DFT results

Compound  Symmetry  Case  Functional  Remark  Result  experiment
rock salt silver chloride  Fm-3m, no. 225  (001) face, d_slab = 11.1 Å  DFT-LDA  -  computed smallest direct gap 1.972 eV  bulk AgCl (Fm-3m): smallest direct gap = 5.15 eV
AgCu  R-3m, no. 166  (11-20) face, d_slab = 6.9 Å  GGA-PBEsol  -  surface energy 1.30 J/m2  -
WC-type molybdenum mononitride  -  (11-20) face, d_slab = 5.7 Å  r²SCAN  -  density of states within about 0.2 eV of the Fermi level 0.376 states/eV per atom  -
C2ScTa  R-3m, no. 166  (11-20) face, d_slab = 9.5 Å  GGA-PBEsol  -  density of states within about 0.2 eV of the Fermi level 0.285 states/eV per atom  -
aluminum  -  substitutional cadmium dopant, 1 out of 27  PET-OMAD-S (machine-learned potential)  -  substitution energy 0.51 eV  -
In2Sb3  P-3m1, no. 164  (10-11) face, d_slab = 10.7 Å  AM05  -  density of states within about 0.2 eV of the Fermi level 0.296 states/eV per atom  -
Ag2Ba2CS  P-6m2, no. 187  neutral missing barium atom, periodic cell with 24 atoms  PBE+D3  -  density of states within about 0.4 eV of the Fermi level 0.363 states/eV per atom  -
IrRu  P4/mmm, no. 123  -  WC  -  Drude plasma energy (mean over directions) 9.739 eV; Drude plasma energy (in the basal plane) 9.782 eV; Drude plasma energy (along c) 9.654 eV; resistivity times mean free path, ρλ (mean over directions) 3.976 10⁻¹⁶ Ω m²; resistivity times mean free path, ρλ (in the basal plane) 3.926 10⁻¹⁶ Ω m²; resistivity times mean free path, ρλ (along c) 4.078 10⁻¹⁶ Ω m²  -
FeB-type hafnium monosilicide  Pnma, no. 62  (100) face, d_slab = 10.2 Å  GGA-PBEsol  -  surface energy 2.70 J/m2  -
Al2CuNi  P4/mmm, no. 123  (110) face, d_slab = 8.2 Å  r²SCAN  -  density of states within about 0.2 eV of the Fermi level 0.390 states/eV per atom  -
beta-lithium aluminide  -  (110) face, d_slab = 15.7 Å  r²SCAN+D3(BJ)  -  computed band gap 0.00 eV  bulk LiAl (NaTl type, Fd-3m): band gap = 0 eV (metallic, no gap)
alpha-GeSe  Pnma  sheet, 3 layers  rev-vdW-DF2  -  ionization energy 4.72 eV  GeSe (orthorhombic layered, Pnma): ionisation energy = 5.48 eV (XPS)
Au2P3  C2/m  -  GGA-PBEsol  -  lattice constant a 5.827 Å; lattice constant b 14.46 Å; lattice constant c 4.668 Å; β of the conventional cell 109.3 °  a = 5.863, b = 14.439, c = 4.674 Å (X-ray diffraction, on the paper's own axes)
ordered Sc0.4In0.4Al0.2N  Imm2, no. 44  -  optB88-vdW  -  computed band gap 1.49 eV  -
1T-titanium diselenide  P-3m1, no. 164  two-dimensional (2D) nanosheet, layer count 2  PBE+D2  -  cleavage energy 0.33 J/m2  -
CuAuSn  -  (001) film, about 13 Å thick  GGA-PBEsol  -  density of states within about 0.2 eV of the Fermi level 0.401 states/eV per atom  -
ruthenium disulfide  Pnnm, no. 58  (001) face, d_slab = 14.4 Å  r²SCAN  -  mean distance to the nearest neighbour 2.239 Å; distance between the film's outermost nuclei 12.61 Å; shortest distance between two atoms 2.151 Å  -
tetragonal silicon disulfide  -  (110) face, d_slab = 17.1 Å  PBE+D3(BJ)  -  electron affinity 4.30 eV  -
NiPd  P-3m1, no. 164  -  MACE-MPA-0 (machine-learned potential)  -  bulk modulus 173 GPa  -
gallium telluride  R3m, no. 160  two-dimensional (2D) nanosheet, layer count 2  PET-OMat-S+D3(BJ) (machine-learned potential)  -  cleavage energy 0.31 J/m2  -
SnSSe  P21/m  sheet, 2 layers  revPBE+D3(BJ)  -  electron affinity 5.12 eV  -
InGaSb2  P3m1  Zn substituting for Ga, 1 in 9  GGA-PBEsol  -  lattice constant a 4.445 Å; lattice constant c 7.347 Å; mean distance from the doped site to its 4 nearest neighbours 2.644 Å; change in volume per atom -0.571 %  -
Ge6Si  P-1, no. 2  gallium atom occupying a germanium lattice site (site 1 of 6), 1 out of 24  GGA-PBE  -  lattice constant a 4.022 Å; lattice constant b 9.073 Å; lattice constant c 9.890 Å; mean distance from the doped site to its 4 nearest neighbours 2.460 Å; change in volume per atom 0.064 %  -
CoNiSi4  R-3m, no. 166  (11-20) face, d_slab = 5.7 Å  GGA-PBE  -  mean distance to the nearest neighbour 2.313 Å; distance between the film's outermost nuclei 3.874 Å; shortest distance between two atoms 2.296 Å  -
ordered Ba0.5Sr0.5TiO3  P4mm, no. 99  nitrogen atom occupying an oxygen lattice site (site 3 of 4), 1 out of 18  GGA-PBEsol  -  net spin moment of the cell 1 μB; largest spin moment on one atom 0.428 μB  -
Ti3Mo4  C2/m  (110) surface, 4.2 Å film  PET-OMat-S (machine-learned potential)  -  surface energy 2.37 J/m2  -
δ′-NbN  P63/mmc  -  GGA-PBEsol  -  density of states within about 0.2 eV of the Fermi level 0.199 states/eV per atom; mean Fermi velocity 4.752 10⁵ m/s  -
bismuth telluroiodide  P6_3mc, no. 186  two-dimensional (2D) nanosheet, layer count 4  PBE0@PBE  doubtful  ionization energy 5.08 eV  -
CoGeNiSi  Pmc2_1, no. 26  -  vdW-DF2  -  density of states within about 0.2 eV of the Fermi level 0.331 states/eV per atom  -
ThSi2  I41/amd  (110) surface, 7.2 Å film  r²SCAN  -  work function 3.75 eV  -
C3Hf2Ti  I4/mmm, no. 139  (110) face, d_slab = 6.8 Å  r²SCAN  -  computed band gap 0.00 eV  -
Al4BSb2As3  Imm2  -  SevenNet-0 (machine-learned potential)  -  volume 23.3 Å³/atom  -